Computed values

compound, space group, system, functional, remark, result, expt.
trigonal Ti2Ni4ZnAl, "P-3m1, No. 164", -2.4% [1-100] uniaxial strain, DFT (r2SCAN), -, lattice parameter a 3.928 Å; length of lattice vector c 7.598 Å; ρ_calc 6.809 g/cc; average nearest-neighbor distance 2.410 Å; shortest center-to-vertex distance in the Zn coordination polyhedron 2.364 Å; maximum first-shell bond length around zinc 2.394 Å, -
SrLaPt2P2, P-3m1, -, DFT (PBEsol), -, lowest zone-center optical phonon frequency (negative if imaginary) 70.79 cm^-1, -
LuScTe2, P-3m1, on the lattice of LuScSe2, DFT (r2SCAN), -, average DOS within approximately ±0.4 eV of the Fermi level 0.378 states/eV per atom, -
C2H3N, P21/c, at 1.5 GPa, HSE06+D3(BJ), without LO-TO splitting, ω_max(Γ) 3171 cm^-1, "C2H3N (P21/c) at ambient pressure: highest zone-centre phonon = 3000 cm⁻¹ (81 K, infrared transmission)"
tetragonal Y3Cu2Au, "P4/mmm, No. 123", -, DFT (PBEsol), -, heat of formation -0.4 eV/atom, -
trigonal La2Au6Al, "P-3m1, No. 164", -0.8% [0001] uniaxial strain, DFT (LDA), -, average DOS within approximately ±0.2 eV of the Fermi level 0.430 states/eV per atom, -
tetragonal Cd2SnSiP4, "I-4, No. 82", -, hybrid DFT (HSE06), -, conduction-band effective mass 0.14 m0, -
rhombohedral GeBi2Se2Te2, "R-3m, No. 166", at a pressure of 4 GPa, r²SCAN+rVV10, -, average DOS within approximately ±0.2 eV of the Fermi level 0.399 states/eV per atom, -
SiSSe, Pmm2, -, rev-vdW-DF2, doubtful: it relaxed to a cell whose proportions differ from the given one's by over 8%, bulk modulus B 32 GPa, -
orthorhombic HfZr2GeS8, "C222, No. 21", -, DFT (PBEsol), -, directionally averaged hole effective mass (harmonic mean) 0.665 m0, -
tetragonal Sr4PbS5, "I4/m, No. 87", -, PET-MAD-S 1.6 (machine-learned potential), -, lowest zone-center optical phonon frequency (negative if imaginary) 33.27 cm^-1, -
Al6Se5S, P3m1, at 2 GPa, TASK, -, directionally averaged hole effective mass (harmonic mean) 0.527 m0, -
cubic YMgAl4, "F-43m, No. 216", fixed CaMgAl4 cell, DFT (PBEsol), -, average nearest-neighbor distance 2.919 Å; average of the 16 shortest interatomic distances from the Y site 3.273 Å, -
alpha-mercury sulfide, -, -, r²SCANh, -, calculated energy band gap 2.5 eV, band gap = 2.1 eV (red HgS)
hexagonal NbZrN2, "P-6m2, No. 187", fixed HfZrN2 cell, MS-PBEl, -, average DOS within approximately ±0.2 eV of the Fermi level 0.485 states/eV per atom, -
scheelite-type calcium molybdate, "I4_1/a, No. 88", (100)-plane biaxial strain: +0.8%, DFT (PBEsol), -, volume 13 Å³ per atom, "unstrained CaMoO4 (I41/a): volume = 12.99 Å³/atom (298 K, diffraction)"